Simulation summary

formula, symmetry, case, theory, remark, ω_max(Γ) [cm^-1], experiment
InGa2AlP4, No. 82, -, DFT (PBEsol), without LO-TO splitting, 419, -
rhombohedral Sb, -, +3% (10-10) biaxial strain, HSE06 hybrid DFT, without LO-TO splitting, 169, "unstrained Sb (R-3m): highest zone-centre phonon 155.8 cm⁻¹ (single crystal, 7 K, femtosecond pump-probe reflectivity)"
Sr4N2HCl, R-3m, -, optPBE-vdW, without LO-TO splitting, 766, -
HgAsP, No. 160, -, MACE-MPA-0 (machine-learned potential), doubtful: it relaxed to a cell whose proportions differ from the given one's by over 8%; without LO-TO splitting, 332, -